Calculated properties

Formula  Symmetry  Case  Theory  Remark  Result  measured
monoclinic CaSbO₂Cl  P2₁/m, #11  -  PBEsol  -  lowest ω_opt(Γ) (< 0 if imaginary) 86.42 cm⁻¹; direction-averaged optical dielectric constant 4.038; static refractive index n(0) averaged over directions 2.010  -
orthorhombic HfCoZn  Cmcm, #63  -  OFR2  -  DOS near E_F (about ±0.2 eV) 0.517 states/eV per atom  -
GaAl2P3  Imm2  -2% uniaxial strain along [100]  PET-OMat-S+D3(BJ) (machine-learned potential)  -  average volume per atom 20.0 Å^3/atom  -
rhombohedral Ni₅Al₂  R3̄m, #166  -  EAM (force field)  without LO-TO splitting  ω_max(Γ) 341 cm⁻¹  -
orthorhombic Ga₂STe₂  Imm2, #44  at 4 GPa  HSE06  -  theoretical E_g 1.91 eV  -
FeSi-type PdGa  -  -  r²SCAN+rVV10  -  average volume per atom 14.6 Å^3/atom  volume 14.68 Å³/atom (295 K, diffraction)
trigonal Si₅C  P3m1, #156  -  r2SCAN  -  average volume per atom 16.8 Å^3/atom  -
V3Al  P4/mmm  -2.4% biaxial strain in the (100) plane  PBEsol  -  lowest ω_opt(Γ) (< 0 if imaginary) 182.7 cm⁻¹  -
orthorhombic Hg₂Cd₃SSe₄  Imm2, #44  -  PBEsol  -  K_0 53 GPa  -
tetragonal Cr₃WSb₈  P422, #89  -2.4% (110) biaxial strain  optB88-vdW  -  magnetic moment 0.65 μB/atom  -
monoclinic Cr₃Mo₂WB₆  C2, #5  -  HISS  -  theoretical E_g 0.00 eV  -
tetragonal ScZrTi₂Sb₂  I4mm, #107  -  r2SCAN  -  DOS near E_F (about ±0.2 eV) 0.772 states/eV per atom  -
orthorhombic Pb₃CdTe₃S  Pmmm, #47  -  PBEsol  doubtful: the cell and its end members may not have kept one structure  formation energy referenced to the Pmmm phases of Pb₃CdS₄ and Pb₃CdTe₄ 21.45 meV atom⁻¹  -
rhombohedral SnGe₃Si₆  R3m, #160  -1.2% (0001) biaxial strain  r2SCAN  -  lowest ω_opt(Γ) (< 0 if imaginary) 50.98 cm⁻¹  -
tetragonal BeCdSn₂P₄  I4̄, #82  -  WC  -  theoretical minimum direct band gap 0.755 eV  -
trigonal Ga₅AlPAs₅  P3m1, #156  -  PET-OMat-S (machine-learned potential)  -  K_0 63 GPa  -
orthorhombic SrCu₂SiTe₄  I222, #23  -  HSE06  -  heat of formation -0.57 eV/atom  -
orthorhombic Zr₄PdAg  Cmmm, #65  -  SevenNet-l3i5 (machine-learned potential)  -  average volume per atom 21.1 Å^3/atom  -
tetragonal PdNi₃Si₂  P4mm, #99  -  mBEEF  -  heat of formation -0.56 eV/atom  -
rhombohedral CaZrP₂  R3̄m, #166  -  PBEsol  -  K_0 87 GPa  -
monoclinic indium sulfide  C2/m, #12  -  PBEsol  -  average volume per atom 22.8 Å^3/atom  In2S3 (R-3c): volume 21.83 Å³/atom (diffraction)
tetragonal AuCuAl₂Se₄  I4̄, #82  shear strain of +1.12% between the [100] and [001] directions  r²SCAN0  -  theoretical minimum direct band gap 2.658 eV  -
tetragonal PbHg₂MgS₄  I4̄, #82  -  PBEsol  -  average volume per atom 26.6 Å^3/atom  -
monoclinic Mg₂CdHgSe₄  Pm, #6  +1.5% (100) biaxial strain  HSE06  -  theoretical minimum direct band gap 1.725 eV  -
cubic rubidium hexafluorotantalate  Fm3̄m, #225  [111] axis strained uniaxially by +1%  evGW0@r²SCAN  -  theoretical E_g 11.98 eV  -
tetragonal AgCd₂InSe₄  I4̄2m, #121  -  r2SCAN  -  cell length a 6.148 Å; c 12.05 Å; mass per unit volume 5.567 g cm⁻³; mean nearest-neighbour distance 2.624 Å  -
tetragonal Nb₃Al₂  P4/mbm, #127  -  HISS  -  average volume per atom 16.8 Å^3/atom  -
monoclinic arsenic triselenide  C2/m, #12  -  PBEsol+D3(BJ)  -  average volume per atom 21.7 Å^3/atom  volume 23.13 Å³/atom (diffraction)
tetragonal KHI₂  I4/mcm, #140  -  PBEsol  -  average volume per atom 33.6 Å^3/atom  -
rhombohedral CaReF₆  R3̄, #148  (112̄0) biaxial strain, ε_∥ = +2%, ε_⊥ = 0  HSEsol  -  largest on-site spin moment 1.784 Bohr magnetons  -
tetragonal strontium thioaluminate  I422, #97  -  r2SCAN  -  cell length a 7.494 Å; c 5.895 Å; mass per unit volume 2.707 g cm⁻³; mean nearest-neighbour distance 2.390 Å; shortest bond length from Sr to its first coordination sphere 3.174 Å; maximum distance from Sr to its first-shell neighbors 3.174 Å  -
trigonal Al₆P₅As  P3m1, #156  at 1 GPa  BEEF-vdW  -  theoretical E_g 1.46 eV  -